DFT results

## GeSeS in P2/m
DFT (PBEsol) results
ΔH_f: 0.0 eV per atom

## In3AlP2Sb2 in Pm
SevenNet-l3i5 (machine-learned potential) results
remark: without LO-TO splitting
ω_max(Γ): 349 1/cm

## C4H12Br4CuN2 in C2/c, at 6 GPa
HISS results
calculated band gap E_g: 2.4 eV

## cristobalite-like GeSe2 in I-42d
GW (G0W0@PBEsol) results
calculated band gap E_g: 2.4 eV
expt.: GeSe2 (amorphous): optical gap = 2.2 eV (optical absorption)

## Cd3HgTe4 in Pmm2
r2SCAN meta-GGA results
ΔH_f: -0.5 eV per atom

## Pt4P2O9 in Pnma
r2SCAN+rVV10 results
calculated min. direct gap: 0.342 eV

## α-AgGaO2 in R-3m
WC results
calculated band gap E_g: 0.6 eV
expt.: optical gap = 2.38 eV (optical onset)

## VWMoPd in P4mm, P4mm configuration, 29% heteroatomic pairs
SOGGA results
remark: doubtful: it includes the strain energy of another functional's geometry
ΔE relative to the I4mm configuration: -16.38 meV atom⁻¹